formula; symmetry; system; theory; remark; result; measured
VSnS2Se2; #156; -; r2SCAN+D3(BJ); -; "lattice constant a 3.575 Å; lattice constant c 11.91 Å; density 4.932 g/cm³; mean distance to the nearest neighbour 2.518 Å; shortest distance from V to its first shell of neighbours 2.395 Å; longest distance from V to its first shell of neighbours 2.573 Å"; -
ordered Li0.5Na0.5Cl0.5Br0.5; #160; under biaxial strain of +1.5% in the (0001) plane; GGA-PBE; -; "lattice constant a 4.012 Å; lattice constant c 19.38 Å; density 2.679 g/cm³; mean distance to the nearest neighbour 2.767 Å; shortest distance from Cl to its first shell of neighbours 2.735 Å; longest distance from Cl to its first shell of neighbours 2.830 Å"; -
Mn3FeNi4; #123; -; GGA-PBEsol; -; "lattice constant a 2.698 Å; lattice constant c 12.74 Å; density 8.155 g/cm³; mean distance to the nearest neighbour 2.482 Å; shortest distance from Ni to its first shell of neighbours 2.472 Å; longest distance from Ni to its first shell of neighbours 2.698 Å"; -
Ti4MoC5; #166; uniaxial [0001] strain of +0.5%; GGA-PBE; -; "lattice constant a 3.057 Å; lattice constant c 37.93 Å; density 5.639 g/cm³; mean distance to the nearest neighbour 2.166 Å; shortest distance from Mo to its first shell of neighbours 2.177 Å; longest distance from Mo to its first shell of neighbours 2.177 Å"; -
TiTa7Al2C6; #156; under biaxial strain of -1% in the (0001) plane; r2SCAN meta-GGA; -; "lattice constant a 3.089 Å; lattice constant c 24.31 Å; density 11.91 g/cm³; mean distance to the nearest neighbour 2.259 Å; shortest distance from C to its first shell of neighbours 2.108 Å; longest distance from C to its first shell of neighbours 2.241 Å"; -
HfZr2O6; #164; under an applied pressure of 2 GPa; GGA-PBE; -; "lattice constant a 3.600 Å; lattice constant c 8.820 Å; density 7.666 g/cm³; mean distance to the nearest neighbour 2.199 Å"; -
Dy2CoGeSi3; #63; -; GGA-PBE; -; "lattice constant a 3.861 Å; lattice constant b 35.81 Å; lattice constant c 3.819 Å"; -
CdI2-type HfSe2; -; -; PBE+D3(BJ); -; "lattice constant a 3.720 Å; lattice constant c 6.082 Å; density 7.664 g/cm³; mean distance to the nearest neighbour 2.670 Å"; a = 3.75, c = 6.16 Å (X-ray diffraction), density 7.46 g/cm³
Hg2PF; #160; under an applied pressure of 1.5 GPa; GGA-PBEsol; -; "lattice constant a 4.206 Å; lattice constant c 17.38 Å; density 8.443 g/cm³; mean distance to the nearest neighbour 2.444 Å; shortest distance from P to its first shell of neighbours 2.431 Å; longest distance from P to its first shell of neighbours 2.440 Å"; -
ordered TiSeS0.5Te0.5; #156; under an applied pressure of 8 GPa; PBE+D3(BJ); -; "lattice constant a 3.318 Å; lattice constant c 11.84 Å; density 6.082 g/cm³; mean distance to the nearest neighbour 2.498 Å; shortest distance from S to its first shell of neighbours 2.373 Å; longest distance from S to its first shell of neighbours 2.373 Å"; -
Cs2NaInCl6; #225; -; GGA-PBEsol; -; "lattice constant a 10.49 Å; density 3.541 g/cm³; mean distance to the nearest neighbour 2.776 Å"; a = 10.53 Å (cubic double perovskite, 300 K, powder X-ray diffraction refinement)
Sb2B3As5; #42; under an applied pressure of 0.5 GPa; rev-vdW-DF2; doubtful; "lattice constant a 5.600 Å; lattice constant c 7.076 Å"; -